Q: What does HSEsol give for monoclinic ordered CuGaTe1.5Se0.5 [C2]?
A: The volume per atom is 25 Å³/atom.

Task: estimate the r²SCAN+rVV10 result for rhombohedral InSbTe3 [R3m].
Answer: volume per atom 32 Å³/atom

Q: What does HSE06 hybrid DFT give for HoAl3(BO3)4 [R32]?
A: The volume per atom is 9 Å³/atom.
As measured, it has a volume of 9.00 Å³/atom (100 K, diffraction).

Q: What does HSE06 hybrid DFT give for SrTi2Nb2O6 [P4/mmm]?
A: The volume per atom is 12 Å³/atom.

Task: estimate the DFT (PBEsol) result for cubic Ni2Ti [Fd-3m].
Answer: volume per atom 12 Å³/atom

Task: estimate the r2SCAN meta-GGA result for orthorhombic Cu3CsS3 [Cmcm].
Answer: volume per atom 23 Å³/atom

Task: estimate the r2SCAN meta-GGA result for tetragonal AlCuEr2 [P4/mmm].
Answer: volume per atom 21 Å³/atom

Task: estimate the HSE06 hybrid DFT result for orthorhombic Sn2Zn3O7 [Cmc2_1].
Answer: volume per atom 11 Å³/atom

Q: What does HSEsol give for tetragonal ordered AlSb0.5As0.5 [P-4m2]?
A: The volume per atom is 26 Å³/atom.

Q: What does HSE06+D3 give for rhombohedral AlTe [R-3m]?
A: The volume per atom is 29 Å³/atom.

Task: estimate the r²SCAN+U result for trirutile VTa2O6.
Answer: volume per atom 12 Å³/atom
Experiment gives it a volume of 11.05 Å³/atom (diffraction).

Q: What does r2SCAN meta-GGA give for monoclinic CrMn2I4Br2 [C2/m]?
A: The volume per atom is 33 Å³/atom.

Task: estimate the r2SCAN meta-GGA result for orthorhombic Ni2Lu4C5 [Pmm2].
Answer: volume per atom 13 Å³/atom

Task: estimate the r²SCAN+rVV10 result for tetragonal Ag4Y3Ca [P4/mmm].
Answer: volume per atom 24 Å³/atom

Task: estimate the r²SCANh result for orthorhombic SnCu2Tl2S4 [Ibam].
Answer: volume per atom 23 Å³/atom
Measurements on it find a volume of 22.58 Å³/atom (175 K, diffraction).

Q: What does r²SCAN+rVV10 give for orthorhombic MoTaTe4 [Pmn2_1]?
A: The volume per atom is 26 Å³/atom.

Q: What does optB86b-vdW give for rhombohedral Sn2O3 [R-3]?
A: The volume per atom is 17 Å³/atom.

Q: What does HSE06 hybrid DFT give for rhombohedral Mo6Cs10N15 [R-3c]?
A: The volume per atom is 23 Å³/atom.

Q: What does r²SCAN0 give for Ca(IO3)2·H2O [P21/c]?
A: The volume per atom is 13 Å³/atom.
Measurements on it find a volume of 13.27 Å³/atom (diffraction).

Task: estimate the r2SCAN meta-GGA result for monoclinic ordered ZnGeAs0.5P1.5 [C2].
Answer: volume per atom 21 Å³/atom

Task: estimate the r2SCAN meta-GGA result for orthorhombic ZnCd2Se2S [Imm2].
Answer: volume per atom 25 Å³/atom

Q: What does r²SCAN+rVV10 give for trigonal Sn2Se3 [P-3m1]?
A: The volume per atom is 26 Å³/atom.

Q: What does r2SCAN meta-GGA give for orthorhombic GaEr4S2 [Cmcm]?
A: The volume per atom is 23 Å³/atom.

Task: estimate the HSEsol result for Mg3ZnTe4 [P-43m].
Answer: volume per atom 32 Å³/atom